Crystal; Space group; Case; Method; Remark; VBM depth below vacuum [eV]; experimental value
trigonal BrCd2ClH2O2 (11-20); P3m1; 7.4 Å thick film; DFT-PBEsol; -; 7.07; -
α-PbO2-type GeO2 (100); -; 4.4 Å thick film; PBE+D3; -; 7.99; -
Zr3TiSe8; -; sheet; DFT-HSE06; -; 5.77; -
orthorhombic AlGaP3Tl (010); Imm2; 4.0 Å thick film; HSE06@PBE; -; 5.69; -
orthorhombic O2Ti (001); Pnma; 4.5 Å thick film; TPSS; -; 6.37; O2Ti (P42/mnm): ionisation energy = 7.36 eV (single crystal, (001) face, photoelectron spectroscopy)
vacancy-ordered double perovskite Cs2TeCl6; Fm-3m; (111) surface, 12.1 Å film; DFT-PBE; -; 6.29; -
rhombohedral AsGa5N2P2 (11-20); R3m; 7.2 Å thick film; DFT (LDA); -; 5.43; -
monoclinic ordered Hf0.5Zr0.5O2 (001); P21; 10.5 Å thick film; DFT-r2SCAN; -; 3.89; -
T2-MgAl2C2; P-3m1; (10-11) surface, 10.5 Å film; PBEsol+D3; -; 3.64; -
wurtzite MgTe (10-10); -; 11.9 Å thick film; LAK; -; 6.12; -
alpha-GeSe; -; 2D sheet, 1 layer thick; DFT-PBEsol; -; 4.63; GeSe (orthorhombic layered, Pnma): ionisation energy = 5.48 eV (XPS)
cubic AlN (110); F-43m; 9.3 Å thick film; DFT-PBE; -; 5.61; AlN (P63mc): ionisation energy = 9.5 eV (air-exposed epitaxial film, unchanged after sputter and anneal, synchrotron ARUPS)
vacancy-ordered double perovskite Cs2I6Zr (111); -; 20.0 Å thick film; DFT (LDA); -; 5.79; -
Al3AsP2; -; slab model of the (100) surface, slab thickness ca. 8 Å, Miller indices {110} in the underlying cubic lattice, N substitution at the outermost As positions; DFT-PBEsol; -; 5.30; -
tetragonal AsGa3Sb2 (100); I-4m2; 8.4 Å thick film; DFT (LDA); -; 4.76; -
wurtzite CdTe; P63mc; (11-20) surface, 9.2 Å film; HSE06@PBE; -; 5.83; CdTe (phase not stated): ionisation energy = 5.78 eV (photothreshold)
B2NP; P3m1; (11-20) surface, 8.6 Å film; DFT-PBE; -; 4.70; -
CaCl2-type Br2Ca (001); Pnnm; 10.8 Å thick film; optB86b-vdW; -; 6.55; -
orthorhombic As2Ba2Cd (100); Cmc21; 6.8 Å thick film; HSE06@PBE; -; 3.82; -
InSbSe2Te; -; 2D sheet; DFT-PBE; doubtful; 5.29; -
rhombohedral PbSe2Sn (11-20); R-3m; 4.3 Å thick film; DFT-PBE; -; 4.60; -
trigonal SeSn3Te2 (10-10); P-3m1; 7.6 Å thick film; DFT-PBEsol; -; 4.85; -
monoclinic MoS2Se2W; Pm; 2D sheet, 3-layer; DFT (LDA); -; 5.34; -
rhombohedral BiS2Tl (11-20); R-3m; 8.2 Å thick film; rSCAN; -; 4.92; -
Li2TaSbO6; R-3; (11-20) surface, 10.4 Å film; DFT-PBE; -; 7.10; -
orthorhombic AlAs3GaIn (100); Imm2; 8.2 Å thick film; DFT-PBEsol; -; 5.01; -
orthorhombic AgCl2Cs (001); -; 8.7 Å thick film; DFT-PBE; -; 5.47; -
monoclinic AsBi4ClTe4; C2/m; 2D sheet, 2-layer; PBE+D3(BJ); -; 4.72; -
InAs; -; (110) film, about 11 Å thick; DFT-HSE06; -; 5.24; -
zincite (OZn); -; (10-10) facet, 8.5 Å thick film; HSE06@PBE; -; 7.24; ionisation energy = 8 eV ((10-10) face)
rhombohedral CdPb3Te4 (11-20); R-3m; 6.7 Å thick film; DFT-PBE; -; 4.26; -
rhombohedral AsGaInP (11-20); R3m; 8.3 Å thick film; DFT-PBE; -; 5.08; -